{"compound": "rhombohedral GeSe", "method": "DFT (PBEsol)", "unit cell dimension a [Å]": 3.916, "unit cell dimension c [Å]": 9.836, "volumetric mass density [g/cm^3]": 5.782, "average nearest-neighbour interatomic distance [Å]": 2.662, "mean interatomic distance between selenium and its 6 nearest neighbouring atoms [Å]": 2.799, "experimental value": "c = 10.01 Å (powder XRD); GeSe (orthorhombic, Pnma): density 5.6 g/cm³ (298 K)"}
{"compound": "As2 In5 P2 Sb1", "space_group": "Imm2", "method": "MACE-MPA-0+D3(BJ) (machine-learned potential)", "mean atomic volume [Å3/atom]": 29}